Computed values

When Ba2PdH2S10O34 (space group P-1, #2) is calculated with r2SCAN shifted to the HSE06 gap, the refractive index at long wavelengths is 1.61, the electronic permittivity is 2.58, the refractive index at 589 nm is 1.62, the birefringence at long wavelengths is 0.042, the birefringence at 589 nm is 0.048 and the Abbe number is 58.

We ran r2SCAN shifted to the HSE06 gap on AgInAs2O7 (space group C2/c, #15) and found that its refractive index at long wavelengths is 1.81, its electronic permittivity is 3.29, its refractive index at 589 nm is 1.84, its birefringence at long wavelengths is 0.031, its birefringence at 589 nm is 0.032 and its Abbe number is 37.

When C3H4N8O4 (space group P-1, #2) is calculated with r2SCAN+rVV10 shifted to the HSE06 gap, the refractive index at long wavelengths is 1.73, the electronic permittivity is 2.99, the refractive index at 589 nm is 1.76, the birefringence at long wavelengths is 0.244, the birefringence at 589 nm is 0.267 and the Abbe number is 30.

We ran r2SCAN shifted to the HSE06 gap on K2CuPdF6 (space group I4/mmm, #139) and found that its refractive index at long wavelengths is 1.77, its electronic permittivity is 3.14, its refractive index at 589 nm is 1.86, its birefringence at long wavelengths is 0.057, its birefringence at 589 nm is 0.075 and its Abbe number is 11.

When SbH (space group C2/m, #12) is calculated with r2SCAN shifted to the HSE06 gap+SOC, the refractive index at long wavelengths is 2.80, the electronic permittivity is 7.84, the refractive index at 589 nm is 3.58, the birefringence at long wavelengths is 0.805, the birefringence at 589 nm is 1.623 and the onset of direct absorption at 1 per μm is 2.02 eV.

We ran r2SCAN shifted to the HSE06 gap on KCu(HSeO3)2Cl (space group P2/c, #13) and found that its refractive index at long wavelengths is 1.73, its electronic permittivity is 2.98, its refractive index at 589 nm is 1.75, its birefringence at long wavelengths is 0.106, its birefringence at 589 nm is 0.120 and its Abbe number is 39.

We ran r2SCAN+U shifted to the HSE06 gap on BiMgCo3O8 (space group R-3m, #166) and found that its refractive index at long wavelengths is 2.54, its electronic permittivity is 6.43, its refractive index at 589 nm is 3.07, its birefringence at long wavelengths is 0.319, its birefringence at 589 nm is 0.212 and its onset of direct absorption at 1 per μm is 1.67 eV.

We ran r2SCAN shifted to the HSE06 gap on LiAg2ScF6 (space group P21/c, #14) and found that its refractive index at long wavelengths is 1.62, its electronic permittivity is 2.62, its refractive index at 589 nm is 1.63, its birefringence at long wavelengths is 0.003, its birefringence at 589 nm is 0.003 and its Abbe number is 60.

When C17H16ClCuN3O2 (space group P21) is calculated with r2SCAN+rVV10 shifted to the HSE06 gap, the refractive index at long wavelengths is 1.74, the electronic permittivity is 3.04, the refractive index at 589 nm is 1.78, the birefringence at long wavelengths is 0.259, the birefringence at 589 nm is 0.291 and the Abbe number is 23.

When BaCO3 (space group C2/m, #12) is calculated with r2SCAN shifted to the HSE06 gap, the refractive index at long wavelengths is 1.64, the electronic permittivity is 2.68, the refractive index at 589 nm is 1.65, the birefringence at long wavelengths is 0.155, the birefringence at 589 nm is 0.164 and the Abbe number is 63. Experiment gives BaCO3 (aragonite type, Pnma) a refractive index of 1.62 (average over the principal directions). Experiment gives BaCO3 (witherite, Pnma) a size of the birefringence of 0.148 (at 589 nm, gamma minus alpha).

We ran r2SCAN+rVV10 shifted to the HSE06 gap on Sr3Nd2UAs6 (space group C2/m) and found that its refractive index at long wavelengths is 3.44, its electronic permittivity is 11.9, its refractive index at 589 nm is 4.24, its birefringence at long wavelengths is 0.282, its birefringence at 589 nm is 1.495 and its onset of direct absorption at 1 per μm is 1.21 eV.

When Ca2BiTaO6 (space group P21/m) is calculated with r2SCAN shifted to the HSE06 gap+SOC, the refractive index at long wavelengths is 2.26, the electronic permittivity is 5.11, the refractive index at 589 nm is 2.41, the birefringence at long wavelengths is 0.085, the birefringence at 589 nm is 0.104 and the onset of direct absorption at 1 per μm is 2.43 eV.

We ran r2SCAN shifted to the HSE06 gap on Li2AgRuCl8 (space group P2/m, #10) and found that its refractive index at long wavelengths is 2.80, its electronic permittivity is 7.85, its birefringence at long wavelengths is 1.159, its birefringence at 589 nm is 2.270, its onset of direct absorption at 1 per μm is 1.37 eV and its computed onset above band gap is 0.20 eV.

We ran r2SCAN+rVV10 shifted to the HSE06 gap on C14H11IN2S (space group P-1, #2) and found that its refractive index at long wavelengths is 1.93, its electronic permittivity is 3.74, its refractive index at 589 nm is 2.02, its birefringence at long wavelengths is 0.556, its birefringence at 589 nm is 0.676 and its Abbe number is 13.

When In3AsSe6 (space group P-1) is calculated with r2SCAN+rVV10 shifted to the HSE06 gap, the refractive index at long wavelengths is 2.98, the electronic permittivity is 8.85, the refractive index at 589 nm is 3.73, the birefringence at long wavelengths is 0.201, the birefringence at 589 nm is 0.644 and the onset of direct absorption at 1 per μm is 2.00 eV.

We ran r2SCAN+rVV10 shifted to the HSE06 gap on TmMgInBr6 (space group P-31c, #163) and found that its refractive index at long wavelengths is 1.94, its electronic permittivity is 3.76, its refractive index at 589 nm is 2.01, its birefringence at long wavelengths is 0.006, its birefringence at 589 nm is 0.010 and its Abbe number is 18.

We ran r2SCAN+rVV10 shifted to the HSE06 gap on Ba2CaIn2As4 (space group C2/m) and found that its refractive index at long wavelengths is 3.26, its electronic permittivity is 10.6, its refractive index at 589 nm is 3.74, its birefringence at long wavelengths is 0.166, its birefringence at 589 nm is 0.435 and its onset of direct absorption at 1 per μm is 1.06 eV.

We ran r2SCAN+rVV10 shifted to the HSE06 gap on SiH2Br2 (space group Fdd2, #43) and found that its refractive index at long wavelengths is 1.73, its electronic permittivity is 2.98, its refractive index at 589 nm is 1.75, its birefringence at long wavelengths is 0.203, its birefringence at 589 nm is 0.220 and its Abbe number is 37.

We ran r2SCAN+U shifted to the HSE06 gap on Na6Ni3MnSb2O12 (space group P2, #3) and found that its refractive index at long wavelengths is 1.84, its electronic permittivity is 3.38, its refractive index at 589 nm is 1.87, its birefringence at long wavelengths is 0.089, its birefringence at 589 nm is 0.101 and its Abbe number is 33.

When BaEuZr2O6 (space group P4/mmm, #123) is calculated with r2SCAN shifted to the HSE06 gap, the refractive index at long wavelengths is 2.04, the electronic permittivity is 4.15, the refractive index at 589 nm is 2.12, the birefringence at long wavelengths is 0.003, the birefringence at 589 nm is 0.010 and the onset of direct absorption at 1 per μm is 2.43 eV.

When ordered ZnSe0.25S0.75 (space group R3m, #160) is calculated with r2SCAN shifted to the HSE06 gap, the refractive index at long wavelengths is 2.34, the electronic permittivity is 5.46, the refractive index at 589 nm is 2.45, the birefringence at long wavelengths is 0.002, the birefringence at 589 nm is 0.000 and the onset of direct absorption at 1 per μm is 2.85 eV.

When C3H9Al3NO14P3 (space group Cc, #9) is calculated with r2SCAN+rVV10 shifted to the HSE06 gap, the refractive index at long wavelengths is 1.54, the electronic permittivity is 2.38, the refractive index at 589 nm is 1.55, the birefringence at long wavelengths is 0.040, the birefringence at 589 nm is 0.044 and the Abbe number is 71.

When NH4CdCl3 (space group Pnma) is calculated with r2SCAN+rVV10 shifted to the HSE06 gap, the refractive index at long wavelengths is 1.76, the electronic permittivity is 3.11, the refractive index at 589 nm is 1.79, the birefringence at long wavelengths is 0.013, the birefringence at 589 nm is 0.014 and the Abbe number is 40. In experiments on NH4CdCl3 (Pnma), the refractive index is 1.714 (powder, at 589 nm, middle principal value, grain immersion in white light).

When CsPrTiSe4 (space group P21/m, #11) is calculated with r2SCAN+rVV10 shifted to the HSE06 gap, the refractive index at long wavelengths is 2.42, the electronic permittivity is 5.84, the refractive index at 589 nm is 2.65, the birefringence at long wavelengths is 0.126, the birefringence at 589 nm is 0.192 and the onset of direct absorption at 1 per μm is 2.63 eV.